According to DFT-r2SCAN, Al7As5Sb2 (R3m) has a lowest zone-center optical phonon frequency (negative if imaginary) of 37.49 1/cm.
At the DFT-r2SCAN level, Lu2AlSi2 (Immm) shows an E$_{form}$ of -0.74 eV/atom.
At the DFT-r2SCAN level, rhombohedral Al$_{5}$PAsSb$_{3}$ (R3m) shows an electron effective mass m* of 0.16 m0.
According to DD-RSH-CAM, tetragonal GaAl$_{2}$N$_{3}$ (P4/nmm) (under biaxial strain of -2.4% in the (110) plane) has a calculated band gap of 4.41 eV. Experimentally, GaAl2N3 (alloy, P63mc) has a band gap of 4.87 eV (film, optical transmittance and reflectance).
According to PET-MAD-S 1.6 (machine-learned potential), tetragonal Cs$_{2}$HgF$_{5}$ (P4/mmm) has a lowest zone-center optical phonon frequency (negative if imaginary) of 42.46 1/cm.
At the DFT-PBEsol level, cubic CdIrNiPb (F$\bar{4}$3m) shows a volume of 16.6 Å³ per atom.
At the DFT-HSE06 level, orthorhombic NbTaCo (Imma) (remark: doubtful: a missing or small moment may come from starting with too little spin, or none; without LO-TO splitting) shows a maximum zone-center phonon frequency (no LO-TO splitting) of 307 1/cm.
According to DFT-PBEsol, orthorhombic Zr$_{2}$V$_{2}$CN$_{3}$ (Cmmm) has a DOS near E$_{F}$ (about ±0.2 eV) of 0.536 states/eV per atom, a Hill shear modulus of 166.4 GPa, an E$_{Hill}$ of 412.5 GPa, a VRH Poisson's ratio of 0.239, a longitudinal sound velocity v$_{l}$ (polycrystalline) of 8.528 km s⁻¹ and a transverse elastic wave velocity in the polycrystal of 4.994 km s⁻¹.